Computed values

formula, symmetry, case, experiment, theory, remark, calculated bandgap energy [eV]
cubic SrRuO3, Pm-3m, -, "SrRuO3 (Pnma): band gap = 0 eV (a metal, no gap)", HSE03, not the ground state, 0.00
Nb2CN, Fd-3m, -, -, WC, -, 0.00
Sc₄InN₅, R-3m, +1% equibiaxial strain in (0001), -, PBEsol, -, 0.43
RbCuO, I4/mmm, -, -, PBEsol+U, -, 1.61
Nb₄VC₂N₃, P-6m2, "uniaxial [11-20] strain of -2.25%, laterally clamped", -, PBEsol, -, 0.00
Sr₂GeVO₆, P-3m1, -, -, PBEsol, -, 0.00
K₂SbNbO₆, P4/mmm, external pressure of 20 GPa, -, HSE06@PBE, -, 3.52
delta-molybdenum mononitride, P6₃mc, uniaxial strain ε = +3.6% along [0001], "unstrained MoN (P63mc): band gap = 0 eV (a metal, no gap)", PBE, -, 0.00
γ′-Fe₃NiN, -, -, -, SCAN, -, 0.00
PbGeCO, R3m, -, -, LAK, -, 0.00
cubic PTO, Pm-3m, -, -, GW (G0W0 from PBE), -, 3.03
GeZnO₂, P4mm, -, -, rev-vdW-DF2, -, 1.51